BaLaCuBO5 (P4bm): calculated and measured properties

### Lattice constant a
| source | value | notes |
|---|---|---|
| PBEsol | 5.517 Å | calculated |
| r2SCAN | 5.558 Å | calculated |
| experiment | 5.574 Å | diffraction |

### Lattice constant c
| source | value | notes |
|---|---|---|
| r2SCAN | 7.556 Å | calculated |
| PBEsol | 7.5 Å | calculated |
| experiment | 7.505 Å | diffraction |

### Volume
| source | value | notes |
|---|---|---|
| PBEsol | 12.68 Å³/atom | calculated |
| SevenNet-l3i5 (machine-learned potential) | 13.37 Å³/atom | calculated |
| r2SCAN | 12.97 Å³/atom | calculated |
| PET-OMat-S (machine-learned potential) | 13.39 Å³/atom | calculated |
| experiment | 12.96 Å³/atom | diffraction |